## Pb2BiTaO6 (space group Amm2), ε_biax = +2.4% in the (001) plane, all other strains zero
HSE06@PBE results
computed energy band gap: 3.02 eV

## Heusler FeCo2Ge (space group Fm-3m), under 10 GPa pressure
LDA results
computed energy band gap: 0.00 eV

## Al2CS (space group P3m1), on the lattice of Ga2CS
revTPSS results
computed energy band gap: 1.71 eV

## α-quartz silicon dioxide (space group P3_221), uniaxially strained by +1% along [11-20]
HSE06@PBE results
computed energy band gap: 7.65 eV
observed: unstrained SiO2 (hexagonal, P3121): band gap 8.9 eV (direct)

## Cu2MnSnSe4 (space group Pmm2)
GGA-PBEsol results
computed energy band gap: 0.00 eV
observed: Cu2MnSnSe4 (kesterite, I-4): band gap 0.88 eV (direct)

## Sn4S5Se3 (space group P3m1), +2% equibiaxial strain in (0001)
GLLB-SC results
computed energy band gap: 1.07 eV
observed: unstrained SnS1.25Se0.75 (alloy, P-3m1): optical gap 1.71 eV (300 K, piezoreflectance)

## fluorite-type CoSi2 (space group Fm-3m)
PW91 results
computed energy band gap: 0.00 eV

## InTaN2O (space group C2/m)
HSE06@PBE results
computed energy band gap: 1.82 eV

## CsNaI2 (space group P-3m1)
HSE06@PBE results
computed energy band gap: 4.43 eV

## Zn4SeO7 (space group F-43m)
LDA results
computed energy band gap: 0.00 eV

## Pb6SeS2Te3 (space group P31m)
r²SCAN results
computed energy band gap: 1.29 eV

## LiF (lithium fluoride) (space group Fm-3m), under 5 GPa pressure
GW (G₀W₀@PBE) results
computed energy band gap: 14.46 eV
observed: LiF (Fm-3m) at ambient pressure: band gap 13.6 eV (direct, at zone centre)

## rhombohedral silver bismuth selenide, uniaxially strained by +3% along [0001]
HSE06@PBE results
computed energy band gap: 0.90 eV
observed: unstrained AgBiSe2 (P-3m1): band gap 0.6 eV (at an unstated temperature)

## Ga6TeS2Se3 (space group P321), -3.6% biaxial strain in the (0001) plane, other dimensions held
HSE06@PBE results
computed energy band gap: 1.95 eV

## hexagonal germania
revPBE results
computed energy band gap: 3.59 eV
observed: band gap 6.6 eV (hexagonal, quartz type)

## Si2N2O (space group Cmc21), -2% biaxial strain in the (001) plane
r²SCAN results
computed energy band gap: 6.06 eV